| Formula | Symmetry | System | Theory | Remark | Result | observed |
|---|---|---|---|---|---|---|
| RbAlAsH | P6₃mc | - | MACE-MPA-0+D3(BJ) (machine-learned potential) | - | elastic constant C44 22.37 GPa; Poisson's ratio (Hill average) 0.267; longitudinal speed of sound in a polycrystal 4.395 km/s; transverse speed of sound in a polycrystal 2.478 km/s; elastic Debye temperature 290.1 K | - |
| FeCu2Al4 | I4/mmm | - | OFR2 | - | density of states within about 0.2 eV of the Fermi level 0.480 states/eV per atom | - |
| Al₃BAs₃Sb | Amm2 | -3% uniaxial strain along [001] | r2SCANh | - | calculated band gap 1.5 eV | - |
| Nb₃Cu | Cmmm | on the lattice of V3Cu | r2SCAN meta-GGA | - | transverse speed of sound in a polycrystal 3.424 km/s; elastic Debye temperature 491.1 K | - |
| HfMn2Cu3 | P4/mmm | - | r2SCAN meta-GGA | doubtful | volume 14 Å³ per atom | - |
| LaLiGa | P63/mmc | - | r2SCAN meta-GGA | - | bulk modulus 39 GPa | - |
| Ni₂Pd₄Cu₃Sn₃ | P3m1 | - | DFT-LDA | - | calculated band gap 0.0 eV | - |
| Cd₃BeS₂Te₂ | Pm | +0.75% biaxial strain in the (001) plane | DFT (PBEsol) | - | volume 26 Å³ per atom | - |
| PdCu₄ | Immm | - | AM05 | - | density of states within about 0.2 eV of the Fermi level 0.322 states/eV per atom | - |
| KRb₃I₄ | Cmmm | - | DFT-LDA | - | volume 44 Å³ per atom | - |
| BiSe₂ (bismuth diselenide) | P1̄ | at 4 GPa | GAM | doubtful: the gap is so narrow that the bands may be inverted | mean electron mass 0.11 electron masses | - |
| Ti5Cu3Al2 | P3m1 | - | PET-OMat-S (machine-learned potential) | - | volume 15 Å³ per atom | - |
| ZrTiAs₂Se₂ | C2/m | - | MS-B86bl | - | density of states within about 0.4 eV of the Fermi level 0.215 states/eV per atom | - |
| Ru2NiCuAl2 | P4mm | - | MACE-MPA-0 (machine-learned potential) | - | lowest optical phonon at the zone centre (negative if imaginary) 65.72 cm⁻¹ | - |
| Cu₆InSn | P6̄m2 | +1.5% biaxial strain in the (0001) plane | r2SCAN meta-GGA | - | density of states within about 0.2 eV of the Fermi level 0.300 states/eV per atom; energy relative to the unstrained cell 3.103 meV/atom; mean in-plane stress, positive in tension 2.550 GPa | - |
| LaRhPdSbAs | P4/nmm | -1.5% biaxial strain in the (001) plane | r2SCAN meta-GGA | - | lattice constant a 4.454 Å; lattice constant c 10.28 Å; density 8.873 g/cm³; mean distance to the nearest neighbour 2.696 Å; shortest distance from As to its first shell of neighbours 2.455 Å; longest distance from As to its first shell of neighbours 2.455 Å | - |
| Y₄CNS₂ | P2/m | - | DFT (PBEsol) | - | volume 18 Å³ per atom | - |
| K₂FeRuO₆ | R3m | -1% uniaxial strain along [0001] | SevenNet-l3i5 (machine-learned potential) | - | volume 15 Å³ per atom | - |
| GeSiC₂ | Pmm2 | - | vdW-DF | - | density of states within about 0.2 eV of the Fermi level 0.297 states/eV per atom; mean Fermi velocity 6.957 10⁵ m/s | - |
| Rh2GeAs | Pmc21 | - | DFT (PBEsol) | without LO-TO splitting | top optical phonon 284 cm⁻¹ | - |
| Cs₂Rb₂KCuSb₂ | R3̄m | - | r2SCAN meta-GGA | - | mean electron mass 0.22 electron masses | - |
| BaAg₂GeSe₄ | I4̄2m | - | HSE06 hybrid DFT | - | volume 27 Å³ per atom | BaAg2GeSe4 (I222): volume 26.44 Å³/atom (diffraction) |
| GaNbF₈ | Cmmm | - | GW (G₀W₀@PBEsol) | - | calculated smallest direct gap 7.809 eV; median energy of the optical transitions 15.54 eV | - |
| Ca4Zr3O10 | I4/mmm | on the lattice of Sr4Zr3O10 | RS-DDH | - | calculated band gap 5.5 eV | - |